Simulation summary

La₄O₃ (I4/mmm)
functional: r²SCAN
ρ_calc: 7.225 g/cm^3
average nearest-neighbor distance: 2.559 Å
lattice parameter a: 5.129 Å
unit-cell parameter c: 10.55 Å
mean radius of the first coordination shell around the lanthanum site: 2.580 Å

MnPb₂Te₄ (R3̄m)
functional: v2-sregTM
calculated band gap: 0.00 eV

Al₁₁Ti₅ (P4mm), +3.6% uniaxial strain along [110]
functional: optB88-vdW
calculated band gap: 0.00 eV

TaCuSi (P63/mmc)
functional: PBEsol
volume: 13.9 Å³ per atom

Pu2SOCl2 (P-4m2)
functional: HSE06
max. atomic spin moment ms: 4.731 Bohr magnetons

wolframite-type NiMoO4 (P2/c)
functional: PBEsol+U+SOC
max. atomic spin moment ms: 1.759 Bohr magnetons
maximum absolute local orbital moment: 0.193 Bohr magnetons
lab value: NiMoO4 (C2/m): ordered moment 1.62 μB (for Ni, 1.5 K, neutron powder diffraction)

RuCo (R3̄m), at 9 GPa
functional: PBEsol+DMFT
calculated band gap: 0.00 eV

Ga₄NAs₂Sb (R3m)
functional: PET-OMat-S (machine-learned potential)
volume: 22.1 Å³ per atom

Pb₇S₅Se₂ (R3̄m)
functional: SevenNet-l3i5 (machine-learned potential)
Hill-averaged shear modulus GH: 23.82 GPa
VRH Young's modulus: 61.77 GPa
c11: 80.43 GPa
c12: 30.62 GPa
c13: 40.52 GPa
c33: 70.94 GPa

Pb₂FeTiO₆ (Fm3̄m)
functional: PBEsol
remark: doubtful
ΔHf: -1.79 eV/atom

Na2TeF6 (P-31m), P-31m order with 33% unlike pairs
functional: MS2
remark: doubtful
orientationally averaged effective hole mass (harmonic average): 3.172 m_e

Sr₂GeO₂Se₂ (C2/m)
functional: PBEsol
orientationally averaged effective hole mass (harmonic average): 0.782 m_e

Ta₂Se₃ (P2₁/m), +1.5% biaxial strain in the (001) plane
functional: PET-OMat-S (machine-learned potential)
E_strain: 2.761 meV per atom
avg. in-plane stress (+ = tension): 1.387 GPa

Sn₃Hf₂Se₁₀ (C2/m), -0.75% biaxial strain in the (001) plane
functional: rev-vdW-DF2
DOS within ~0.4 eV of EF: 0.321 states/eV per atom
E_strain: 0.706 meV per atom
avg. in-plane stress (+ = tension): -0.571 GPa

Co₈Fe₄SiGe₃ (Pm3̄m)
functional: PBEsol+DMFT
largest screened d-shell local moment in the paramagnetic phase: 2.583 Bohr magnetons
largest instantaneous d-electron local moment: 2.765 Bohr magnetons

Cs₂SiH₆ (Fm3̄m)
functional: MS2
volume: 16.9 Å³ per atom

Cu₂AgMn (R3̄m), at 10 GPa
functional: r²SCAN
relative change in volume ΔV/V0: -6.668 %

GaNiIrLi (F4̄3m)
functional: PET-OMat-S (machine-learned potential)
remark: without LO-TO splitting
highest optical phonon frequency at Γ: 460 cm^-1

CuMnHf₄ (P4/mmm)
functional: PET-OMat-S (machine-learned potential)
bulk elastic modulus: 121 GPa

YAgAl (P-6m2)
functional: N12
DOS within ~0.2 eV of EF: 0.575 states/eV per atom
energy relative to the Imm2 phase: 24.29 meV per atom

RuNi3Ge2Si2 (Amm2)
functional: SG4
DOS within ~0.2 eV of EF: 0.209 states/eV per atom

AgPS (Pnma), +1.5% shear strain between [010] and [100]
functional: HSE06
calculated minimum direct band gap: 1.034 eV
E_strain: 0.093 meV per atom
σ_shear: 0.095 GPa

Al₃Ga₄As₇ (R3), at 2 GPa
functional: PET-MAD-S 1.6 (machine-learned potential)
volume: 22.2 Å³ per atom

C₂₀F₁₄N₄ (P1̄), at 3 GPa
functional: HSE06+D3
calculated minimum direct band gap: 2.490 eV

Ga₃Cd₃Si₂SbO₁₄ (P321)
functional: r²SCAN
median optical transition energy E_med: 10.45 eV

AlB2-type TaB₂ (P6/mmm), +1.5% biaxial strain in the (10-10) plane
functional: r²SCAN
589 nm reflectivity: 70.32 %
refractive index at 589 nm: 2.076
extinction coefficient k at 589 nm: 4.303
refractive index at 193 nm: 2.204
extinction coefficient k at 193 nm: 2.024

Zr4InBi (Cmmm)
functional: HSE06
calculated band gap: 0.00 eV

Ba3NiNb2O9 (P-3m1), -2.25% uniaxial strain along [11-20], other dimensions held
functional: PBEsol
remark: doubtful
average electron effective mass: 0.99 m_e

Fe₄ReTi (F4̄3m)
functional: PET-OMat-S (machine-learned potential)
softest optical mode frequency at q = 0 (negative if unstable): 97.91 cm^-1

HfBr₂I₂ (Cmmm), on the lattice of PtBr2I2
functional: HSEsol
calculated band gap: 1.56 eV

Sr2Al3GaSe8 (Pm)
functional: MACE-MPA-0 (machine-learned potential)
softest optical mode frequency at q = 0 (negative if unstable): 42.22 cm^-1

Al₄MgLa (F4̄3m)
functional: MACE-MPA-0 (machine-learned potential)
remark: doubtful: the cell is unstable against strain in DFT
bulk elastic modulus: 59 GPa